DFT results

DFT-PBEsol run on gallium antimonide (GaSb), (110)-oriented surface, 17.3 Å film finished: surface energy = 0.56 J/m²
PET-OMat-S (machine-learned potential) run on NiSiAs (space group F-43m), (110) surface, 7.9 Å film finished: surface energy = 0.65 J/m²
PET-MAD-S 1.6 (machine-learned potential) run on monoclinic cesium hafnium sulfide (Cs₂HfS₃) (space group P2₁/m) finished: lowest optical phonon at the zone centre (negative if imaginary) = 37.04 cm⁻¹
PET-OMat-S (machine-learned potential) run on tetragonal BaTiO3 (space group P4mm) finished: volume = 13.5 Å³ per atom; vs lab value: volume 12.86 Å³/atom (diffraction)
PBEsol+D3(BJ) run on cubic calcium magnesium germanide (CaMgGe) (space group F4̄3m) finished: theoretical band gap = 0.63 eV
DFT-r2SCAN run on hexagonal boron phosphide (BP) (space group P6₃/mmc), nanosheet, 3 layers finished: ionization energy = 5.30 eV
DFT-r2SCAN run on rhombohedral GaAlPSb (space group R3m), Ge_P, 1 in 7 finished: density of states within about 0.4 eV of the Fermi level = 0.125 states/eV per atom
DFT-PBE run on Laves phase KBi₂, Ge_Bi, 1 in 16 (remark: doubtful: the k-mesh, or the interpolation on it, may be too coarse) finished: density of states within about 0.4 eV of the Fermi level = 0.299 states/eV per atom
DFT-PBE run on cubic silver(I) oxide(111) surface, 8.3 Å film finished: ionization energy = 5.15 eV
PBE0 run on monoclinic In₃GaPSbAs₂ (space group Pm) (remark: doubtful: it includes the strain energy of another functional's geometry) finished: energy of mixing from In3GaPAs3 and In3GaPSb3 in the Pmm2 structure = 21.30 meV/atom
DFT-PBE run on monoclinic Ta₃Nb₃As₂P₄ (space group Cm), Hf_Ta (site 2 of 3), 11.1% Hf finished: lattice constant a = 12.07 Å, lattice constant b = 3.375 Å, lattice constant c = 10.20 Å, mean distance from the doped site to its 6 nearest neighbours = 2.605 Å, change in volume per atom = 0.683 %
PBE+D3(BJ) run on monoclinic AsP (space group C2) finished: formation energy = 0.05 eV per atom
SevenNet-l3i5 (machine-learned potential) run on orthorhombic TiGeO₄ (space group Cmmm), neutral V_Ge, 24-atom cell, from the pure elements finished: formation energy = 10.25 eV
DFT (LDA) run on monoclinic Bi₄Sb₄Se₅STe₆ (space group Pm) finished: theoretical band gap = 0.27 eV
DFT (LDA) run on CdCl2-type nickel(II) chloride, nanosheet, 3 layers finished: largest spin moment on one atom = 1.412 μB
EAM (force field) run on TiPd2Ag (space group Pmmn), (100) surface, 9.2 Å film finished: surface energy = 1.32 J/m²
r2SCAN+rVV10 run on cubic scandium dodecaboride finished: theoretical band gap = 0.00 eV; vs lab value: ScB12 (phase not stated): band gap 0 eV (a metal, no gap)
DFT-r2SCAN run on triclinic Al₃InP₂O₁₀ (space group P1) finished: volume = 10.3 Å³ per atom
DFT-PBEsol run on silicon (Si), (111)-oriented surface, 15.7 Å film, hydrogen-capped finished: theoretical band gap = 0.78 eV; vs lab value: bulk Si (adamantine, Fd-3m): band gap 1.12 eV (300 K)
DFT-PBEsol run on BiSb₃Te₆, nanosheet finished: ionization energy = 5.07 eV
PW91 run on PdSe2 (space group Pa-3) finished: density of states within about 0.4 eV of the Fermi level = 0.569 states/eV per atom
r2SCAN+D3(BJ) run on rhombohedral Ca₂Si₃C (space group R32), Cl_C, 1 in 4 finished: density of states within about 0.4 eV of the Fermi level = 0.311 states/eV per atom
SevenNet-0 (machine-learned potential) run on tetragonal lanthanum copper germanide (LaCu₂Ge₂) (space group I4/mmm), (100)-oriented surface, 8.4 Å film finished: surface energy = 0.95 J/m²
DFT-r2SCAN run on cubic strontium disilicide finished: volume = 23.3 Å³ per atom; vs lab value: volume 23.26 Å³/atom (diffraction)